First-principles data

formula & symmetry & case & theory & computed band gap [eV] & measured \\
\hline
RbBrF2 & R-3m, no. 166 & biaxially strained by -1.5% in the (0001) plane & r2SCAN+D3(BJ) & 3.35 & - \\
ThSe2Cl2 & C2/m, no. 12 & biaxially strained by -1.5% in the (001) plane & HSE06+D3(BJ) & 1.79 & - \\
full-Heusler TaFe2Al & Fm-3m & +1.6% biaxial strain in the (110) plane & hybrid DFT (HSE06) & 1.55 & - \\
NbPd2Zn & Fmmm & on the lattice of VPd2Zn & hybrid DFT (HSE06) & 0.00 & - \\
Al2STe2 & Imm2, no. 44 & cell parameters taken from Ga2STe2 & M11 & 7.71 & - \\
MgZn2AsClI2 & Pm, no. 6 & - & DFT-PBEsol & 1.58 & - \\
SrZn2TeO6 & R-3, no. 148 & - & GW (G₀W₀@HSE06) & 5.29 & - \\
MgBe2Zn2Te5 & R3m, no. 160 & - & GW (G₀W₀@r2SCAN) & 2.94 & - \\
ordered ZnS0.25Se0.25Te0.5 & Cm, no. 8 & under uniaxial strain of -1.5% in the [010] direction & hybrid DFT (HSE06) & 1.28 & - \\
Ga3P2As & P3m1 & - & PBE0@PBE & 2.68 & - \\
ordered In0.5Al0.5N & P3m1, no. 156 & - & DFT (r2SCAN) & 1.38 & In0.5Al0.5N (alloy, wurtzite, P63mc): optical gap = 2.56 eV (film, sputtered on sapphire, degenerate n-type 10^20-10^21 cm-3, Burstein-Moss shifted) \\
HfTi2SiO8 & Cmm2, no. 35 & - & PBEsol0 & 4.11 & - \\
Ba2ZrNbO6 & Fm-3m, no. 225 & under an applied pressure of 4 GPa & r2SCAN+SOC & 0.00 & - \\
BaCa2C3N6 & C2/m, no. 12 & - & DD-r2SCANH & 5.68 & - \\
SrPdAuSi2 & I-4m2, no. 119 & - & PBEsol+DMFT & 0.00 & - \\
Hf2Ti3Pt & R-3m, no. 166 & - & hybrid DFT (HSE06) & 0.00 & - \\
ordered CdS0.6Te0.4 & I-4m2, no. 119 & - & revPBE0 & 2.08 & CdS0.6Te0.4 (alloy): optical gap = 1.54 eV (film, direct allowed transition, Tauc plot) \\
CaTl2I4 & C2/m, no. 12 & uniaxial [010] strain of -3.6%, laterally clamped & HISS & 3.19 & - \\
Hg3SbS4 & P-43m, no. 215 & - & DFT (r2SCAN) & 0.00 & - \\
fluorite CdF2 & Fm-3m & -2.25% uniaxial strain along [111], other dimensions held & DFT (r2SCAN) & 3.80 & unstrained CdF2 (Fm-3m): band gap = 8.0 eV (approximate value) \\
CuPt-type In0.5Al0.5P & - & biaxially strained by -2% in the (0001) plane & DSH & 1.90 & In0.5Al0.5P (zincblende random alloy, F-43m): smallest direct gap = 2.6 eV (film, low-temperature optical absorption) \\
SrAg2SiS4 & I222, no. 23 & - & hybrid DFT (HSE06) & 1.73 & SrAg2SiS4 (tetragonal, I-42m): band gap = 2.08 eV \\
K2Mg2Si2O7 & P-31m, no. 162 & under an applied pressure of 4.5 GPa & SCAN0 & 8.55 & - \\
In4GaBP6 & C222, no. 21 & - & GW (G₀W₀@r2SCAN) & 1.36 & - \\